- monoclinic C22H17N (C2), pressurized to 3 GPa: HSE06+D3 calculated band gap 3.55 eV
- trigonal SnP (P-3m1): rev-vdW-DF2 density 4.889 g/cm³, mean distance to the nearest neighbour 2.586 Å, lattice constant a 4.014 Å, lattice constant c 7.285 Å, mean distance from the Sn site to its 4 nearest neighbours 2.660 Å [experimental value: a = 4.392, c = 6.04 Å (hexagonal); SnP (hexagonal): density = 4.98 g/cm³ (298 K)]
- rhombohedral In2Se3 (R-3m), cell parameters taken from In2S3: rev-vdW-DF2 density of states within about 0.2 eV of the Fermi level 0.156 states/eV per atom
- Al3RhCo4Ir4 (P2/m): PET-OMat-S (machine-learned potential) lowest optical phonon at the zone centre (negative if imaginary) 39.33 cm⁻¹
- tetragonal In3AgSb3 (I4mm): PET-OMat-S (machine-learned potential) (remark: doubtful: it relaxed to a cell whose proportions differ from the given one's by over 8%; without LO-TO splitting) top optical phonon 98 cm⁻¹
- orthorhombic PtPd7Co (Imm2), spin polarisation off: PBEsol volume 14.1 Å³ per atom
- orthorhombic SnAl2Mn3 (Cmmm): PBEsol (remark: without LO-TO splitting) top optical phonon 348 cm⁻¹
- tetragonal Ni8Pt (I4/mmm): GAM (remark: doubtful: it includes the strain energy of another functional's geometry) energy of formation -0.01 eV per atom
- hexagonal AlTi4N3 (P63/mmc), (0001) biaxial strain, ε = -1.2%: PBEsol volume 10.9 Å³ per atom [experimental value: unstrained AlTi4N3 (P63/mmc): volume = 11.33 Å³/atom (diffraction)]
- monoclinic Sn2TaZrTe8 (P2/m): r2SCAN+D3(BJ) energy of formation -0.42 eV per atom
- triclinic BiCuS (P1): PBEsol volume 22.7 Å³ per atom
- HfS2 (Pca21): PBEsol volume 19.0 Å³ per atom
- cubic Cu4AuEr (F-43m): PBEsol (remark: doubtful) density of states within about 0.2 eV of the Fermi level 1.389 states/eV per atom, spin polarisation near the Fermi level -56.52 %
- cubic Laves phase Mo2Zr: PBEsol (remark: without LO-TO splitting) top optical phonon 335 cm⁻¹
- monoclinic TlAgRb2F6 (C2/m), -1% axial strain in the [100] direction: HSE06 calculated smallest direct gap 2.690 eV, energy relative to the unstrained cell 0.245 meV/atom, uniaxial stress, positive in tension -0.301 GPa
- antiperovskite Y3TlC (Pm-3m): PBEsol bulk modulus 85 GPa
- C18H14O2S2 (P-1), at 2 GPa: r2SCAN+D3(BJ)-ATM calculated band gap 0.76 eV
- tetragonal Y2SeO6 (I-42m), under biaxial strain of -3% in the (110) plane, other dimensions fixed: AM05 mean electron mass 0.79 electron masses
- triclinic C5H7N11O6 (P-1), pressurized to 0.5 GPa: r2SCAN+D3(BJ) (remark: doubtful) hole mass (harmonic mean over directions) 4.357 m_e
- monoclinic Ga4Y5 (C2/m), cell parameters taken from La5Ga4: PBEsol calculated band gap 0.00 eV
- wurtzite BP (P63mc), +2.25% shear strain between [1-100] and [11-20]: rSCAN mean electron mass 0.31 electron masses [experimental value: unstrained BP (zincblende, F-43m): electron mass = 0.67 m_e (300 K)]
- monoclinic Zr3Mg2O8 (C2/m): r2SCAN calculated smallest direct gap 4.494 eV
- tetragonal Sn3IrCe (I4mm): SevenNet-0 (machine-learned potential) (remark: doubtful: it relaxed to a cell whose proportions differ from the given one's by over 8%; without LO-TO splitting) top optical phonon 205 cm⁻¹
- trigonal NbTeSe (P-3m1): r2SCAN+D3(BJ) elastic constant C33 41.40 GPa, elastic constant C44 14.85 GPa, Poisson's ratio (Hill average) 0.232